Calculated properties

When BeCdZn2Te4 (R3m) is calculated with DFT-PBEsol, the elastic modulus C13 is 30.03 GPa, the elastic modulus C33 is 97.93 GPa, the elastic modulus C44 is 19.19 GPa, the ν_VRH is 0.303, the speed of sound (longitudinal, polycrystalline) is 3.726 km/s and the polycrystalline transverse sound velocity is 1.982 km/s.
When monoclinic SnPbGe4S2Te4 (Cm) (biaxial ε_∥ = +1.5%, (001) plane) is calculated with MS0, the theoretical bandgap energy is 0.5 eV.
We ran DFT-r2SCAN on Li2Na2SeTe (P4mm) and found that its formation energy from the elements is -1.1 eV atom⁻¹.
When cubic K2ZrWO6 (Fm-3m) is calculated with r²SCAN50, the theoretical smallest direct gap is 6.522 eV.
We ran PET-OMat-S (machine-learned potential) on ScSn (Cmcm) and found that its cell volume per atom is 24 Å³ per atom.
When tetragonal TiNi2Si2 (P4/mbm) (same cell size and shape as MoNi2Si2) is calculated with SOGGA11 (remark: doubtful), the magnetization M is 0.0 μB per atom.
We ran rVV10 on LaH2Br (R-3m) (at 3 GPa) (remark: without LO-TO splitting) and found that its maximum zone-center phonon frequency (no LO-TO splitting) is 1138 cm⁻¹.
We ran DFT-PBEsol on trigonal SrMg2Sb2 (P-3m1) and found that its cell volume per atom is 30 Å³ per atom. As measured, it has a volume of 29.96 Å³/atom (diffraction).
We ran MACE-MPA-0 (machine-learned potential) on tetragonal PtAgCu2 (P4mm) and found that its elastic modulus C44 is 68.59 GPa, its ν_VRH is 0.351, its speed of sound (longitudinal, polycrystalline) is 3.958 km/s, its polycrystalline transverse sound velocity is 1.895 km/s and its Debye temperature Θ_D from the average sound velocity is 260.6 K.
We ran PET-OMat-S (machine-learned potential) on Cs2SeCl4Br2 (I4/mmm) (+1.5% biaxial strain in the (001) plane) and found that its cell volume per atom is 36 Å³ per atom.
We ran evGW@r²SCAN on monoclinic Cs4Si2AsP3 (Cm) and found that its theoretical bandgap energy is 2.7 eV.
When tetragonal Mo2PtNi (P4/mmm) is calculated with r²SCAN+rVV10, the formation energy from the elements is -0.1 eV atom⁻¹.